Lattice constant a: theory against experiment

### PbF4 (I4/mmm)
| source | value | notes |
|---|---|---|
| PBE+D3(BJ) | 4.346 Å | calculated |
| rev-vdW-DF2 | 4.334 Å | calculated |
| r²SCAN+D3(BJ) | 4.285 Å | calculated |
| experiment | 4.254 Å | powder, Guinier-de Wolff X-ray diffraction |

### La4Ti3O12 (R-3)
| source | value | notes |
|---|---|---|
| GGA-PBEsol | 5.532 Å | calculated |
| GGA-PBE | 5.597 Å | calculated |
| HSE | 5.545 Å | calculated |
| experiment | 5.551 Å | 12R |
| experiment | 5.561 Å | diffraction |

### cyclohexaselenium (Se)
| source | value | notes |
|---|---|---|
| HSE06+D3 | 11.29 Å | calculated |
| experiment | 11.362 Å | rhombohedral Se6 (cyclohexaselenium), 293 K, X-ray diffraction |

### LaRu2P2 (I4/mmm)
| source | value | notes |
|---|---|---|
| r²SCAN | 4.025 Å | calculated |
| GGA-PBEsol | 4.014 Å | calculated |
| GGA-PBE | 4.047 Å | calculated |
| experiment | 4.025 Å | ThCr2Si2-type tetragonal, powder X-ray diffraction |

### Rb2MoBr6 (Fm-3m)
| source | value | notes |
|---|---|---|
| GGA-PBEsol | 10.39 Å | calculated |
| experiment | 10.5 Å | cubic |

### KNi2In9 (P6/mmm)
| source | value | notes |
|---|---|---|
| GGA-PBEsol | 8.697 Å | calculated |
| GGA-PBE | 8.874 Å | calculated |
| experiment | 8.791 Å | 293 K, diffraction |

### C14 YRu2
| source | value | notes |
|---|---|---|
| r²SCAN | 5.225 Å | calculated |
| experiment | 5.257 Å | MgZn2 type (C14) |
| experiment | 5.256 Å | C14 |

### LaIrSi3 (I4mm)
| source | value | notes |
|---|---|---|
| r²SCAN | 4.287 Å | calculated |
| GGA-PBE | 4.299 Å | calculated |
| GGA-PBEsol | 4.256 Å | calculated |
| experiment | 4.278 Å | BaNiSn3-type tetragonal, 300 K, powder neutron diffraction |
| experiment | 4.282 Å | diffraction |
| experiment | 4.278 Å | diffraction |

### DyCuPb (P63mc)
| source | value | notes |
|---|---|---|
| GGA-PBEsol | 4.555 Å | calculated |
| experiment | 4.571 Å | X-ray diffraction |

### Cs2NaGdCl6 double perovskite
| source | value | notes |
|---|---|---|
| PBE+U | 10.97 Å | calculated |
| experiment | 10.792 Å | elpasolite (cubic K2NaAlF6 type), powder X-ray diffraction |
| experiment | 10.792 Å | X-ray powder diffraction |

### Ru2TiSi (Fm-3m)
| source | value | notes |
|---|---|---|
| PBE0 | 5.936 Å | calculated |
| HSE | 5.936 Å | calculated |
| GGA-PBEsol | 5.937 Å | calculated |
| experiment | 5.96 Å | L2_1, powder, XRD Rietveld refinement |

### UNiC2 (P4/nmm)
| source | value | notes |
|---|---|---|
| GGA-PBEsol | 3.452 Å | calculated |
| experiment | 3.512 Å | polycrystal, powder X-ray diffraction |

### Li2BaMnV2O8 (P-3)
| source | value | notes |
|---|---|---|
| r²SCAN | 5.254 Å | calculated |
| HSE | 5.265 Å | calculated |
| experiment | 5.289 Å | 293 K, diffraction |

### Mo2Fe21C6 (Fm-3m)
| source | value | notes |
|---|---|---|
| GGA-PBE | 10.46 Å | calculated |
| experiment | 10.546 Å | D8_4 ordered |
| experiment | 10.63 Å | Cr23C6 type |

### CrI3 (R-3)
| source | value | notes |
|---|---|---|
| rVV10 | 6.938 Å | calculated |
| experiment | 6.867 Å | diffraction |

### Nb3Te (Pm-3n)
| source | value | notes |
|---|---|---|
| GGA-PBEsol | 5.226 Å | calculated |
| r²SCAN | 5.269 Å | calculated |
| experiment | 5.261 Å | - |